calcium iridium oxide (Ca4IrO6) (space group R-3c), Ca interstitial migration, path: the easiest
functional: r2SCAN on a learned potential's paths
diffusion energy barrier: 0.62 eV

CdIn4As4S (space group R3m), O replacing As, site at 0 0 0.95, multiplicity 3, Wyckoff letter a
functional: HSE06
(0/+) donor level above the valence band: 0.47 eV
(0/+) donor level below the conduction band: 0.00 eV

double perovskite Sr2InIrO6(0 1 1), terminated by 2 In, with O beneath
functional: r2SCAN
electron work function: 4.7 eV

stannite-type CuZn2InS4, antisite In on the Zn sublattice
functional: r2SCAN with HSE06 band edges
(0/+) donor level above the valence band: 2.02 eV
(0/+) donor level below the conduction band: 0.03 eV

(Zn0.25Mg0.75)2PN3 (space group Cmc2_1), random alloy
functional: HSE06
theoretical fundamental gap including spin–orbit effects: 4.77 eV
theoretical minimum direct band gap over the sampled k-points: 5.72 eV
theoretical band-gap bowing: 0.51 eV

SrMoAsO6(10-10) (space group P312), As-terminated, with 2 O beneath, from the bulk band edges
functional: r2SCAN+U
E_vac − E_CBM: 4.0 eV

red lead (Pb3O4), (1 1 0) facet, Pb-terminated, with O beneath
functional: r2SCAN
outward relaxation of surface Pb atoms relative to the slab center: -0.40 Å

C6H6NO6PZn (space group P2_1/m)
functional: r2SCAN+rVV10
monolayer electron affinity χ: 3.10 eV
monolayer thickness excluding van der Waals radii: 7.94 Å
bulk layer spacing d: 7.10 Å
shortest interlayer contact distance d_min: 1.96 Å

La4NiSn8 intermetallic (space group Pmm2), (0 0 1) facet, La-terminated, with Sn and Sn beneath
functional: r2SCAN
electron work function: 2.2 eV

barium tin nitride (Ba9Sn3N2) (space group P-3m1), (0001) facet, Sn-terminated, with 3 Ba beneath
functional: r2SCAN
outward relaxation of surface Sn atoms relative to the slab center: -0.30 Å

AlAs (aluminum arsenide), Cl interstitial migration, singly positive
functional: HSE06
remark: not checked against measurements
E_mig for diffusion in three dimensions: 1.29 eV

NiWO4 (space group P2/c)
functional: r2SCAN+U
volume: 11 A^3/atom
lab value: volume = 10.65 Å³/atom (diffraction)

zirconium iron antimonide (Zr6FeSb2) (space group P-62m), neutral Zr vacancy, 3g site at (0.76, 0, 0.5), under Zr-rich conditions
functional: r2SCAN
unrelaxed defect formation energy: 3.03 eV
ΔM_net: 1.5 μB

silver gold sulfide (Ag3AuS2) (space group R32), (10-11) facet, Ag-terminated, with S beneath, from the bulk band edges
functional: HSE06
E_vac − E_CBM: 4.1 eV

yttrium iron silicide (YFe2Si2) (space group I4/mmm), (1 0 1) facet, Fe-terminated, with Si beneath
functional: r2SCAN
electron work function: 4.4 eV

Se2O5 (diselenium pentoxide) (space group P2_1/c), neutral O vacancy, Wyckoff 4e, x = 0.21, y = 0.15, z = 0.04, oxygen-rich growth conditions
functional: r2SCAN+rVV10
unrelaxed defect formation energy: 0.57 eV
ΔM_net: 0.0 μB

calcium aluminum nitride (Ca4AlN) (space group Cmcm)
functional: r2SCAN+rVV10
monolayer total magnetic moment: 0.15 μB per formula unit
monolayer thickness excluding van der Waals radii: 6.60 Å
bulk layer spacing d: 8.89 Å
shortest interlayer contact distance d_min: 3.47 Å

La2O2(SO4) (lanthanum oxysulfate) (space group C2/c), (0 0 1) facet, La-terminated, with O beneath
functional: r2SCAN
energy of occupied surface states above the valence band maximum: 0.23 eV
direction-averaged surface stress (tensile positive): 0.4 N/m

indium aluminum phosphide (InAlP2) (space group I-42d), In vacancy, defect formation energy minimized over growth conditions
functional: r2SCAN with HSE06 band edges
remark: further charges may be stable
formation energy E_f of the defect with charge +3 for a Fermi level at the top of the valence band: 1.37 eV
formation energy E_f of the defect with charge +2 for a Fermi level at the top of the valence band: 2.04 eV
formation energy E_f of the defect with charge +1 for a Fermi level at the top of the valence band: 2.55 eV
formation energy E_f of the defect with charge 0 for a Fermi level at the top of the valence band: 4.22 eV
formation energy E_f of the defect with charge -1 for a Fermi level at the top of the valence band: 4.76 eV
formation energy E_f of the defect with charge -2 for a Fermi level at the top of the valence band: 5.96 eV

monoclinic hafnium dioxide (space group P2_1/c), Ba replacing Hf next to In replacing Hf
functional: r2SCAN
remark: the host may rearrange around Ba_Hf–In_Hf(-1)
(3−/−) transition level above the valence band: 1.27 eV

Rb2PtCl6 (rubidium hexachloroplatinate(IV)) (space group Fm-3m), Pt vacancy
functional: HSE06
(2−/−) double acceptor level above the valence band: 2.77 eV
(2−/−) double acceptor level below the conduction band: 0.39 eV

Sn2H3CPO3Cl2(0 1 0) (space group P-1), H-terminated, with H, HC and SnPOCl beneath, from the bulk band edges
functional: HSE06
E_vac − E_CBM: 1.9 eV

half-Heusler YNiSb, N replacing Sb, defect formation energy minimized over growth conditions
functional: r2SCAN with HSE06 band edges
formation energy for EF in the middle of the band gap: 4.67 eV

lanthanum vanadium oxide (LaV3O9) (space group P2_1/m), O vacancy, reduced coordinates (0.07, 0.25, 0.35), position 2e
functional: r2SCAN with HSE06 band edges
remark: further charges may be stable
(+/2+) double donor level above the valence band: 2.49 eV
(+/2+) double donor level below the conduction band: 1.72 eV
(0/+) donor level above the valence band: 3.56 eV
(0/+) donor level below the conduction band: 0.64 eV

W3MoSe4S4(0001) (space group P-6m2), S-terminated, with W, S, Se and W beneath, from the bulk band edges
functional: HSE06
E_vac − E_CBM: 4.2 eV

strontium aluminum oxide (Sr2Al2O5) (space group Ima2), Si replacing Al, 4b lattice site, (x, y, z) = (0.25, 0.57, 0.02), growth limit where this defect forms most easily
functional: r2SCAN with HSE06 band edges
formation energy for EF in the middle of the band gap: -0.41 eV

LiNbO3-type manganese metastannate
functional: r2SCAN+U
net spin moment: 0.0 μB/atom

Sr2DyNbO6 (space group P21/c), Dy on Nb's site
functional: r2SCAN with HSE06 band edges
remark: further charges may be stable
non-4f unpaired-electron count for net charge 0: 0.00
non-4f unpaired-electron count for net charge -1: 1
non-4f unpaired-electron count for net charge -2: 0.00

SiP2Se6 (space group R3), (0001) surface, ending in 3 Se over P
functional: r2SCAN+rVV10
mean surface energy γ: 0.15 J m-2
energy per unit area to cleave the crystal: 18.3 meV/Å^2
mean direction-averaged surface stress (tensile positive): -0.1 N/m

rutile stannic oxide (space group P4_2/mnm), Ga replacing Sn next to Ta replacing Sn
functional: HSE06
remark: shallow levels aren't counted
highest thermodynamically stable charge state: 1 e
minimum stable defect charge q: 0 e

Sr2GeO4 (strontium orthogermanate) (space group P2_1/c), H interstitial, defect formation energy minimized over growth conditions
functional: r2SCAN with HSE06 band edges
formation energy for EF in the middle of the band gap: 0.53 eV

enstatite (magnesium metasilicate), Mg vacancy, 8c site (0.14, 0.12, 0.51), most favorable growth conditions for this defect
functional: r2SCAN with HSE06 band edges
formation energy for EF in the middle of the band gap: 1.40 eV